Computed values

Within DFT (PBEsol), Sr2AlSi2 [I4/mmm, tetragonal] is found to have an energy of formation of 0.01 eV per atom.
cobalt monoantimonide [P6/mmm, hexagonal] was studied in r2SCAN meta-GGA, where its energy of formation equals 0.13 eV per atom. Experiment gives CoSb (P63/mmc) a formation enthalpy of -39.2 kJ/mol (at 298 K, by direct synthesis calorimetry).